First-principles data

When orthorhombic ordered Hf₀.₅Zr₀.₅WMo [Imm2] is calculated with PET-OMAD-S (machine-learned potential) (remark: without LO-TO splitting), the top optical phonon is 307 cm-1. We ran PET-MAD-S 1.6+D3(BJ) (machine-learned potential) on Y2InN3 [P-3m1] (at 5 GPa) and found that its volume is 13.4 Å³/atom. We ran DFT (PBE) on tetragonal TiSiO₄ (titanium orthosilicate) [P4₁22] (remark: doubtful) and found that its mean electron mass is 2.44 m_e. When orthorhombic In₂B₃N₅ [Fmm2] is calculated with SCAN (remark: doubtful), the hole mass (harmonic mean over directions) is 1.065 m_e. We ran LAK on hexagonal Pt₄GeV [P-6m2] and found that its net moment is 0.30 μB/atom. We ran MACE-MPA-0 (machine-learned potential) on SbAl5PAs5 [Cm] and found that its shear modulus (Hill average) is 21.68 GPa, its Young's modulus (Hill average) is 58.98 GPa, its Poisson's ratio (Hill average) is 0.360, its longitudinal speed of sound in a polycrystal is 5.072 km/s, its transverse speed of sound in a polycrystal is 2.370 km/s and its elastic Debye temperature is 276.4 K. We ran HSE03 on a freestanding sheet of In₃SbSe₆ (lattice parameters set to Bi₃SbSe₆ values) (remark: doubtful) and found that its ionization energy is 5.98 eV. When trigonal Hf₅NbN₆ [P-3m1] is calculated with MACE-MPA-0 (machine-learned potential), the shear modulus (Hill average) is 123.8 GPa, the Young's modulus (Hill average) is 323.8 GPa, the elastic constant C11 is 436.6 GPa, the elastic constant C12 is 190.8 GPa, the elastic constant C13 is 215.1 GPa and the elastic constant C33 is 410.6 GPa. When hexagonal CuHg₄As₃ [P-6m2] is calculated with DFT (PBEsol), the volume is 22.1 Å³/atom. We ran DFT (PBEsol) on tetragonal ordered Ta₀.₅Nb₀.₅C [P4/mmm] and found that its elastic constant C13 is 105.9 GPa, its elastic constant C33 is 804.9 GPa and its elastic constant C44 is 192.1 GPa. We ran DFT (LDA) on monoclinic Hf₄CN [P2/c] and found that its theoretical band gap is 0.00 eV. We ran DFT (PBE) on Zr3Ge3N8 [Imm2] and found that its theoretical band gap is 0.74 eV. When FeCo2Pd [P4/mmm] is calculated with DFT (PBE), the net moment is 1.61 μB/atom. We ran DFT (PBE) on TiMoRu2 [P4/mmm] (+2% uniaxial strain along [001]) and found that its density of states within about 0.2 eV of the Fermi level is 0.774 states/eV per atom, its mean Fermi velocity is 4.393 10⁵ m/s and its uniaxial stress, positive in tension is 3.838 GPa. When orthorhombic BaZrGe₂ [Pmn2₁] (-1% strain applied along the [010] axis) is calculated with DFT (PBEsol), the volume is 24.0 Å³/atom. We ran DFT (PBEsol) on cassiterite (tin(IV) oxide) ((110) in-plane biaxial strain of -1.2%) and found that its volume is 11.9 Å³/atom. Experimentally, unstrained SnO2 (P42/mnm) has a volume of 11.92 Å³/atom (diffraction).